We ran DFT (PBEsol) on tetragonal CaTiO3 in I4/mcm (-3% biaxial strain in the (001) plane) and found that its E_strained − E_unstrained is 21.89 meV/atom and its avg. in-plane stress (+ = tension) is -10.97 GPa.
We ran HSE06@PBE on In₅Ga₃Se₈ in P3m1 and found that its calculated Eg^dir is 1.102 eV.
When C6H18SSi2 in C2/c is calculated with HSE06+D3, the cell length a is 18.40 angstrom, the cell length b is 5.646 angstrom, the cell length c is 11.45 angstrom, the D_calc is 1.099 g/cm^3, the ⟨dNN⟩ is 1.188 angstrom and the angle β between the conventional lattice vectors a and c is 115.0 °.
We ran r2SCAN meta-GGA on tetragonal CsO2 in I4/mmm and found that its lowest optical phonon frequency at Γ (imaginary shown as negative) is 135.5 cm-1.
We ran DFT (PBEsol) on UPdZn in P6̄2m (remark: not the ground state) and found that its DOS within ~0.2 eV of EF is 1.659 states/eV per atom, its spin polarisation of the electronic states near the Fermi level is 49.12 % and its highest spin magnetic moment among all atomic sites is 1.815 Bohr magnetons.
When Ta₆CrOsRu₄ in Immm is calculated with r²SCAN+SOC, the DOS within ~0.4 eV of EF is 0.817 states/eV per atom.
We ran PET-MAD-S 1.6 (machine-learned potential) on Ga₄Al₃P₂As₅ in Imm2 and found that its Debye characteristic temperature from elastic data is 369.4 K.
When Mo3IrN in Pm-3m is calculated with r2SCAN meta-GGA, the bulk modulus is 317 GPa.
We ran optB88-vdW on ZrMoSnS₆ in Cm (remark: doubtful) and found that its DOS within ~0.2 eV of EF is 0.409 states/eV per atom.
When tetragonal BiOBr in P4/nmm (-3% biaxial strain in the (001) plane) is calculated with HSE06+D3, the calculated band-gap energy is 3.49 eV. Experimentally, unstrained BiOBr (matlockite (PbFCl type), P4/nmm) has a band gap of 2.8 eV (approximate).
We ran MVS on ZrW₂CrC₄ in R3m and found that its net magnetization is 0.23 μ_B/atom.
We ran DFT (PBEsol) on Co₂Cu₅Ni₅ in C2/m ((001)-plane biaxial strain: +1.5%) (remark: doubtful: the average over energy may be far from the value at the Fermi level itself, and can even change the other way) and found that its DOS within ~0.4 eV of EF is 1.113 states/eV per atom.
When HfZrTi₆N₈ in Fmmm (under +4.5% shear between [100] and [010]) is calculated with LDA (VWN), the calculated band-gap energy is 0.00 eV.
We ran r2SCAN meta-GGA on rubidium cobalt fluoride (RbCoF₃) in P3̄m1 and found that its net magnetization is 0.40 μ_B/atom.
We ran r2SCAN meta-GGA on InGa2NAsP in Pm (Pm order with 56% unlike pairs) and found that its formation energy per atom is -0.32 eV per atom.
We ran N12 on MnFe₆ in C2/m (+2% [010] uniaxial strain) (remark: not the ground state; doubtful) and found that its net magnetization is 0.64 μ_B/atom.
When Mn₃P in P6₃22 is calculated with r2SCAN meta-GGA (remark: not the ground state), the DOS within ~0.2 eV of EF is 0.463 states/eV per atom, the spin polarisation of the electronic states near the Fermi level is -45.67 % and the highest spin magnetic moment among all atomic sites is 3.188 Bohr magnetons.
When Mg₂Ag₃Cd₃ in P6̄m2 (-1.6% [11̄00] uniaxial strain) is calculated with PET-OMAD-S (machine-learned potential), the E_strained − E_unstrained is 1.295 meV/atom and the applied uniaxial stress (σ > 0 for tension) is -1.368 GPa.
We ran HSE06+D3 on C₁₆H₄Cl₄N₄ in P1̄ (1 GPa) and found that its calculated band-gap energy is 2.31 eV.
When CdAsP in C2 (1.5 GPa) is calculated with DFT-LDA, the calculated band-gap energy is 0.00 eV.
We ran r²SCAN+SOC on Mo₅Ge₃ in I4/mcm (+1.5% [001] uniaxial strain) and found that its DOS within ~0.4 eV of EF is 0.656 states/eV per atom.
We ran DFT-LDA on LiMgLa₂Ru₂Si₄ in C222 ((001) plane strained biaxially by +3%, remaining dimensions unchanged) and found that its DOS within ~0.2 eV of EF is 0.803 states/eV per atom.
When Cs2UO2Cl4 in C2/m (+4.5% biaxial strain in the (010) plane) is calculated with HSE06 hybrid DFT, the calculated band-gap energy is 4.26 eV.
When Ca₃SiO in Imma ((010)-plane biaxial strain: -1.5%) is calculated with GAM, the calculated band-gap energy is 0.00 eV. Measurements on unstrained Ca3SiO (Imma) find a band gap of 0.87 eV (powder, diffuse reflectance).
When RuAl₂ in Fddd (uniaxially strained by +3.6% along [010], zero transverse strain) is calculated with HSE06 hybrid DFT, the calculated Eg^dir is 1.678 eV, the E_strained − E_unstrained is 17.35 meV/atom and the applied uniaxial stress (σ > 0 for tension) is 10.76 GPa.
When PtIn₂SnO₆ in R3 is calculated with HSE12, the calculated band-gap energy is 0.00 eV.
When GeAs₄S₇ in P3̄m1 is calculated with HSE06 hybrid DFT, the calculated Eg^dir is 0.947 eV.
We ran MS-B86bl on Pd7Al in P-1 (remark: doubtful: it includes the strain energy of another functional's geometry) and found that its formation energy per atom is -0.36 eV per atom.
We ran r²SCAN+D3(BJ) on InBiSb₂S₃Te₃ in Pm and found that its volume per atom is 28.8 Å³ per atom.
When K₂TeF₂Cl₄ in I4/mmm is calculated with DD-RSH-CAM, the calculated band-gap energy is 5.02 eV.
When Rb₃SiTe₃ in C2/m (in the unit cell of K₃SiTe₃) is calculated with r2SCAN meta-GGA, the calculated band-gap energy is 2.23 eV.
We ran PET-OMat-S (machine-learned potential) on CsBiSSe in R3m (+1.6% biaxial strain in the (0001) plane) and found that its E_strained − E_unstrained is 2.985 meV/atom and its avg. in-plane stress (+ = tension) is 0.893 GPa.